Simulation summary

tetragonal PbTiO$_3$ [P4mm], +2.4% uniaxial strain along [100] | PBE | cell volume per atom: 14 Å³/atom; vs observed: unstrained PbTiO3 (P4mm): volume 12.68 Å³/atom (298 K, diffraction)
Mn$_5$FeSn$_2$ [Amm2], at 15 GPa | MACE-MPA-0 (machine-learned potential) | cell volume per atom: 13 Å³/atom
Ruddlesden-Popper Ba$_2$SnO$_4$ [I4/mmm] | PBE | cell volume per atom: 17 Å³/atom; vs observed: volume 16.17 Å³/atom (diffraction)
BiSbSe3 [Cm] | PBE+D3 | cell volume per atom: 28 Å³/atom
beta′-NbRu | r²SCAN | cell volume per atom: 16 Å³/atom; vs observed: volume 15.21 Å³/atom (diffraction)
WMoO$_6$ [P4cc], -1% biaxial strain in the (001) plane | PBEsol | cell volume per atom: 13 Å³/atom
Hf$_2$SSe$_3$ [P-3m1], +1% biaxial strain in the (0001) plane | PBE+D3(BJ) | cell volume per atom: 24 Å³/atom
Al$_2$Ga$_2$P$_3$As [Pm], -0.8% uniaxial strain along [100] | PET-OMAD-S (machine-learned potential) | cell volume per atom: 21 Å³/atom
CdIn$_2$Se$_2$Te$_2$ [Aem2] | PBE | cell volume per atom: 34 Å³/atom
FeCo$_2$Ni$_4$ [R-3m] | EAM (force field) | cell volume per atom: 11 Å³/atom
RuRh [P-6m2] | SCAN | cell volume per atom: 14 Å³/atom
Na$_2$Zn$_2$O$_3$ [P4$_3$2$_1$2] | r²SCAN | cell volume per atom: 13 Å³/atom; vs observed: Na2Zn2O3 (P21/c): volume 12.91 Å³/atom (diffraction)
rock-salt InAs | MACE-MPA-0 (machine-learned potential) | cell volume per atom: 23 Å³/atom; vs observed: InAs (F-43m): volume 27.79 Å³/atom (diffraction)
NiSn$_4$ [Ccce] | vdW-DF | cell volume per atom: 26 Å³/atom
SiNbN2 [I41/amd] | PET-OMAD-S (machine-learned potential) | cell volume per atom: 10 Å³/atom
Ti$_2$CoCu [P4/mmm] | PET-OMat-S (machine-learned potential) | cell volume per atom: 14 Å³/atom